Calculated properties

GePb3Ti4Y4 (I4mm)
functional: DFT-HSE06
calculated Eg: 0.00 eV

Cu2GeTe4Zn (I-42m), +0.75% uniaxial strain along [100]
functional: rSCAN
calculated Eg: 0.00 eV

Cu2ZnSiS4 (CZSiS) (Pc)
functional: DFT-HSE06
calculated Eg: 3.09 eV
observed: Cu2ZnSiS4 (orthorhombic, wurtzite-derived, Pmn21): band gap = 3.25 eV

AuPdPt2Sr8 (P-1)
functional: DFT-HSE06
calculated Eg: 0.00 eV

L21 Co2GaTa
functional: PBEsol+SOC
calculated Eg: 0.00 eV

AsNiSb (P2_1/c), on the lattice of IrSbAs
functional: DFT-HSE06
calculated Eg: 0.00 eV

AlMoN2Ti2 (Imm2)
functional: HISS
calculated Eg: 0.00 eV

HgKNaTe2 (I-4m2)
functional: evGW0@r2SCAN
calculated Eg: 1.00 eV

Na2Se2Sr (P-3m1)
functional: RS-DDH
calculated Eg: 3.97 eV

CuAgGa2Br8 (C2)
functional: DFT-PBEsol
calculated Eg: 1.78 eV

Al5N2P3 (R3m), on the lattice of Ga5N2P3
functional: GW (G0W0@r2SCAN)
calculated Eg: 1.22 eV

AlAs3BGa (P3m1), at 2.5 GPa
functional: DFT-PBEsol
calculated Eg: 0.32 eV

Y2ZnAl (Imm2)
functional: SCAN
calculated Eg: 0.00 eV

MgSe2Sn3Te2 (R3m)
functional: DFT-PBEsol
calculated Eg: 0.00 eV

CMgScSnTi (Pmmm), +0.75% uniaxial strain along [010]
functional: r2SCAN+rVV10
calculated Eg: 0.00 eV

Ga4Al2N5Sb (P3m1)
functional: HLE17
calculated Eg: 0.00 eV

BaRbSb (P6_3/mmc)
functional: HSEsol
calculated Eg: 0.78 eV

AuHfPdPt (I-4m2), on the lattice of HfPtPdCu
functional: DFT-HSE06
calculated Eg: 0.00 eV

Ag2AuPdSc2 (Amm2)
functional: DFT-PBEsol
calculated Eg: 0.00 eV

zircon-type LuVO4 (I41/amd)
functional: DFT-HSE06
calculated Eg: 4.48 eV
observed: optical gap = 3.76 eV (at an unstated temperature, by optical absorption, on a single crystal)

AsCdP3Sn2Zn (P1), +2% biaxial strain in the (001) plane
functional: LDA+U
remark: doubtful: the gap is so narrow that the bands may be crossed or inverted
calculated Eg: 0.14 eV

Al2N7Sc5 (R-3m), +0.5% biaxial strain in the (0001) plane
functional: HISS
calculated Eg: 1.90 eV

AgLiO6Ta2 (R3)
functional: DFT-HSE06
calculated Eg: 3.87 eV

Hf2TiGeO8 (Cmmm), on the lattice of Hf2SnGeO8
functional: DD-PBE0
calculated Eg: 3.43 eV

Al7P2As3Sb2 (R3m)
functional: GW (G0W0@r2SCAN)
calculated Eg: 1.24 eV

BGa2InP4 (Pm)
functional: DFT-PBEsol
calculated Eg: 0.47 eV

Ge3Hg4S4Sn (P3m1), on the lattice of Hg4SnPb3S4
functional: HSE12s
calculated Eg: 1.14 eV

CCrN2Nb2 (Immm)
functional: DFT (LDA)
calculated Eg: 0.00 eV

half-Heusler RhScTe, +2.25% biaxial strain in the (001) plane
functional: DFT-HSE06
calculated Eg: 0.80 eV

AuGaLaZn2 (Imm2)
functional: rSCAN
calculated Eg: 0.00 eV

AgAuCuPd (P4mm)
functional: DFT-HSE06
calculated Eg: 0.00 eV

AgScSe2 (R-3m)
functional: RS-DDH
calculated Eg: 1.90 eV